Computed values

PET-OMat-S (machine-learned potential) run on Si2GeC (space group I212121) finished: cell volume per atom = 16 Å³/atom
DFT (PBE) run on LiCd (space group P4/mmm) finished: cell volume per atom = 18 Å³/atom
PET-OMAD-S (machine-learned potential) run on Mg6As3Bi (space group R-3m) finished: cell volume per atom = 25 Å³/atom
DFT (PBEsol) run on rock-salt GaN (space group Fm-3m) finished: cell volume per atom = 9 Å³/atom [measured: GaN (P63mc): volume = 11.52 Å³/atom (diffraction)]
DFT (PBEsol) run on Ga2PSb (space group P-4m2) finished: cell volume per atom = 24 Å³/atom
MACE-MPA-0 (machine-learned potential) run on magnesium metasilicate (MgSiO3) (space group C2/m) finished: cell volume per atom = 9 Å³/atom [measured: MgSiO3 (Pbca): volume = 10.42 Å³/atom (diffraction)]
PBE+D3 run on Ga2TeSe (space group P-6m2) finished: cell volume per atom = 28 Å³/atom
DFT-LDA run on carbon (C) (space group Fmmm) finished: cell volume per atom = 9 Å³/atom [measured: volume = 8.74 Å³/atom (diffraction)]
DFT (PBE) run on In3NAsSb (space group P3m1) finished: cell volume per atom = 27 Å³/atom
PET-OMAD-S (machine-learned potential) run on In3Al2P5 (space group I-4m2) finished: cell volume per atom = 23 Å³/atom
DFT (PBE) run on titania (TiO2) (space group P3221) finished: cell volume per atom = 20 Å³/atom [measured: TiO2 (P42/mnm): volume = 10.39 Å³/atom (diffraction)]
MACE-MPA-0 (machine-learned potential) run on pyrite-type palladium diselenide finished: cell volume per atom = 20 Å³/atom [measured: PdSe2 (Pbca): volume = 21.20 Å³/atom (diffraction)]
PET-OMat-S+D3(BJ) (machine-learned potential) run on BaPbTi2O6 (space group R3m) finished: cell volume per atom = 13 Å³/atom
SevenNet-0 (machine-learned potential) run on YZrB4 (space group Immm) finished: cell volume per atom = 11 Å³/atom
DFT (PBE) run on ScRu (space group R-3m) finished: cell volume per atom = 17 Å³/atom [measured: ScRu (Pm-3m): volume = 16.43 Å³/atom (diffraction)]
DFT (PBE) run on CdIrO3 (space group Cmcm) finished: cell volume per atom = 12 Å³/atom